Computed values

We ran DFT (PBE) on AgCuAs2S2 (space group Pmn2_1) (-2% biaxial strain in the (010) plane) and found that its density of states within about 0.4 eV of the Fermi level is 0.083 states/eV per atom, its energy relative to the unstrained cell is 5.133 meV/atom and its mean in-plane stress, positive in tension is -1.853 GPa.
When InAlPAs (space group P3m1) (-1.6% biaxial strain in the (0001) plane) is calculated with PET-OMAD-S (machine-learned potential), the energy relative to the unstrained cell is 5.466 meV/atom and the mean in-plane stress, positive in tension is -2.280 GPa.
When pyrite-type ruthenium ditelluride is calculated with HSE03, the calculated band gap is 0.5 eV. Experiment gives RuTe2 (Pa-3) a band gap of 0.39 eV (single crystal, optical absorption).
We ran DFT (PBEsol) on rhombohedral elemental antimony and found that its volume is 30 Å³/atom. Experiment gives it a volume of 30.20 Å³/atom (diffraction).
We ran r2SCAN meta-GGA on LaRu2P2 (space group I4/mmm) (-2.4% biaxial strain in the (110) plane) and found that its lattice constant a is 4.000 Å, its lattice constant c is 10.69 Å, its density is 7.832 g/cm³, its mean distance to the nearest neighbour is 2.480 Å, its shortest distance from Ru to its first shell of neighbours is 2.308 Å and its longest distance from Ru to its first shell of neighbours is 2.308 Å. When unstrained LaRu2P2 (ThCr2Si2-type tetragonal, I4/mmm) is measured, a = 4.025, c = 10.662 Å (powder X-ray diffraction).
We ran DFT (PBEsol) on KLaTi2O6 (space group Amm2) (+1% uniaxial strain along [100]) (remark: doubtful) and found that its hole mass (harmonic mean over directions) is 1.176 m_e.
When ZnGe2SnO5 (space group P3m1) is calculated with rVV10 (remark: doubtful), the lowest optical phonon at the zone centre (negative if imaginary) is 16.78 cm⁻¹.
When ordered CaMg0.5Hg0.5NI (space group Cmm2) is calculated with GLLB-SC (remark: doubtful), the hole mass (harmonic mean over directions) is 2.359 m_e.
When ZrNbC2 (space group R-3m) is calculated with r2SCAN meta-GGA, the density is 7.155 g/cm³, the mean distance to the nearest neighbour is 2.277 Å, the lattice constant a is 3.240 Å, the lattice constant c is 15.94 Å and the mean distance from the Nb site to its 6 nearest neighbours is 2.259 Å.
We ran DFT (PBE) on Mn2Fe2PtNi5 (space group P4mm) (-0.5% uniaxial strain along [001]) and found that its mean transverse strain is 0.222 %.
We ran PBE+D3 on La5N4Sb (space group C2/m) and found that its density of states within about 0.2 eV of the Fermi level is 0.170 states/eV per atom.
When 27R-carborundum (space group R3m) is calculated with DFT (PBE), the formation energy is -0.3 eV/atom. As measured, SiC (phase not stated) has a formation enthalpy of -65 kJ/mol (298 K).
When W6RhPt (space group P4/mmm) is calculated with r2SCAN meta-GGA, the volume is 16 Å³/atom.
When PbSiGe2 (space group P-4m2) (on the lattice of SnSiGe2) is calculated with DFT (PBE), the elastic constant C44 is 37.30 GPa.
When Pb2RuNbO6 (space group P4/mmm) is calculated with MACE-MPA-0 (machine-learned potential), the lowest optical phonon at the zone centre (negative if imaginary) is -96.11 cm⁻¹.
We ran PET-MAD-S 1.6 (machine-learned potential) on a two-dimensional (2D) nanosheet of ZrSnS2Se2 (+1% biaxial strain in its plane) and found that its energy relative to the unstrained cell is 2.088 meV/atom and its mean in-plane stress, positive in tension is 0.802 N/m.
When B11 ZrAg (-0.5% biaxial strain in the (100) plane) is calculated with DFT-LDA, the volume is 19 Å³/atom. Experiment gives unstrained ZrAg (P4/nmm) a volume of 19.85 Å³/atom (diffraction).
When ordered Sn0.5Ge0.25Si0.25O2 (space group Imm2) (-3.6% biaxial strain in the (001) plane, other dimensions held) is calculated with WC, the calculated smallest direct gap is 1.751 eV.
When NiAs-type chromium(II) telluride (space group P6_3/mmc) (+2% uniaxial strain along [11-20], other dimensions held) is calculated with optB88-vdW, the net magnetic moment is 2.0 μB/atom. As measured, unstrained CrTe (hexagonal pyrrhotite structure, P63/mmc) has a saturation moment per atom of 1.2 μB (0 K).
When ordered PtGe0.25Si0.75 (space group Pm) (+2.4% biaxial strain in the (100) plane) is calculated with DFT (PBE), the longest distance from Pt to its first shell of neighbours is 3.125 Å and the strain normal to the (100) plane is -2.224 %.
We ran SevenNet-0 (machine-learned potential) on Cd2SeS (space group P-4m2) (+0.75% biaxial strain in the (001) plane) and found that its volume is 28 Å³/atom.
We ran DFT (PBEsol) on Ge6SSe2Te3 (space group C2/m) and found that its formation energy is -0.2 eV/atom.
When InAlPSb (space group Pmm2) (-2% uniaxial strain along [001]) is calculated with DFT (PBEsol), the volume is 27 Å³/atom.
We ran HSE06@PBE on ordered Cd0.5Zn0.5Se (space group P3m1) and found that its calculated smallest direct gap is 1.660 eV. When Cd0.5Zn0.5Se (alloy, F-43m) is measured, the band gap is 2.1 eV (experimental value quoted from Adachi's 2009 compilation).
We ran DFT (PBE) on WMoO6 (space group Pmma) (-1% biaxial strain in the (100) plane) (remark: doubtful: the gap is so narrow that the bands may be inverted) and found that its mean electron effective mass is 0.23 m_e.
When molybdenum monophosphide (MoP) (space group I4_1md) is calculated with DFT (PBE), the density of states within about 0.2 eV of the Fermi level is 0.626 states/eV per atom and the mean Fermi velocity is 3.856 10⁵ m/s.
When ordered Sc2Se1.5Te1.5 (space group P2/m) is calculated with rev-vdW-DF2, the formation energy is -1.5 eV/atom.
When Ti2MnFe (space group P4/mmm) is calculated with DFT (PBE), the bulk modulus is 181 GPa.
When TiNb3Ru4 (space group Cmmm) is calculated with SCAN, the density of states within about 0.2 eV of the Fermi level is 0.967 states/eV per atom.
We ran DFT (PBE) on GeSiCSn (space group Cm) (+0.75% biaxial strain in the (100) plane) and found that its density of states within about 0.2 eV of the Fermi level is 0.304 states/eV per atom, its energy relative to the unstrained cell is 0.735 meV/atom and its mean in-plane stress, positive in tension is 0.897 GPa.
When MgZnTe2 (space group P-4m2) (+3% biaxial strain in the (001) plane) is calculated with HSE06@PBE, the calculated smallest direct gap is 2.135 eV.
We ran DFT (PBE) on Pd5NiGeSi2 (space group Amm2) and found that its lattice constant a is 3.537 Å, its lattice constant b is 11.39 Å, its lattice constant c is 6.405 Å, its density is 9.261 g/cm³ and its mean distance to the nearest neighbour is 2.432 Å.